First-principles data

Calculations on a substitutional Pb impurity at the Ga site in LaZrNi4Ga2 in P-6m2 (1 in 8) with HSE yield a substitution energy of 1.17 eV.
With r²SCAN, we obtain for a substitutional Ag impurity at the Mg site in wurtzite-derived magnesium germanium nitride (1 in 8) a lattice constant a of 5.500 Å, a lattice constant b of 6.684 Å, a lattice constant c of 5.179 Å, a mean distance from the doped site to its 4 nearest neighbours of 2.247 Å and a change in volume per atom of 1.376 %.
With PET-OMat-S (machine-learned potential), we obtain for Hf3Pd3BiSb2 in P-62m a bulk modulus of 119 GPa.
Calculations on La4P3Sb in Pmmm with r²SCAN yield a lattice constant a of 4.358 Å, a lattice constant b of 6.217 Å and a lattice constant c of 8.779 Å.
Calculations on the (010) face of Pd4Ni2Ge2Si in Amm2 (5.4 Å film) with HISS yield a calculated band gap of 0.00 eV.
Calculations on a free-standing 2D crystal of aluminium monoselenide in P6_3mc (4 layers) with r2SCAN+D3(BJ) yield an ionization energy of 5.58 eV.
Calculations on a substitutional B impurity at the Zn site (site 2 of 2) in CdHgZn2Te4 in R3m (1 in 8) with r2SCAN+SOC (remark: doubtful: it includes the strain energy of another functional's geometry) yield a substitution energy of 3.77 eV.
With HSE, we obtain for the (001) face of scheelite-type thulium orthovanadate (5.5 Å film) a calculated band gap of 4.75 eV. In experiments on bulk TmVO4 (I41/amd), the band gap is 3.7 eV (optical measurement).
With rev-vdW-DF2, we obtain for VPt2S3Se3 in Cm a density of states within about 0.2 eV of the Fermi level of 0.259 states/eV per atom, a spin polarisation near the Fermi level of 81.72 % and a largest spin moment on one atom of 1.087 μB.
Calculations on a neutral missing In atom (site 4 of 4) in In4Al4P3As5 in Cm (32-atom cell) with HSE (remark: doubtful: the moment doesn't fit the electron count, so bands are partly filled on this k-mesh) yield a calculated widest gap near the Fermi level of 0.828 eV, a calculated gap between filled and empty levels of 0.000 eV, a net spin moment of the cell of 2 μB and a largest spin moment on one atom of 0.348 μB.
With HSE, we obtain for a substitutional Zn impurity at the Si site in chalcopyrite magnesium silicon arsenide (1 in 10) a calculated widest gap near the Fermi level of 1.574 eV and a calculated gap between filled and empty levels of 0.000 eV. In the lab, undoped MgSiAs2 (I-42d) shows an optical gap of 1.83 eV (at an unstated temperature).
With r²SCAN, we obtain for a substitutional Y impurity at the Au site in L10 AuCu in P4/mmm (1 in 16) a density of states within about 0.4 eV of the Fermi level of 0.297 states/eV per atom.
With HSE, we obtain for a substitutional S impurity at the P site (next to 3 Al and 1 In) in InAl3P3As in Amm2 (1 in 12) a calculated widest gap near the Fermi level of 1.556 eV and a calculated gap between filled and empty levels of 0.000 eV.
Calculations on neutral H in an interstitial position in Ba2ScPbO6 in Fm-3m (40-atom cell, from the pure elements) with r2SCAN+SOC (remark: doubtful: it includes the strain energy of another functional's geometry) yield a formation energy of -2.02 eV.
With HSE, we obtain for BiAs7Se12 in Pm (remark: doubtful: the cell and its end members may not have kept one structure) an energy of mixing from Bi2Se3 and As2Se3 in the Pnma structure of 10.33 meV/atom.
Calculations on the (001) face of NiPt in I4_1/amd (3.8 Å film) with GGA-PBEsol yield a magnetic moment of 0.63 μB per atom.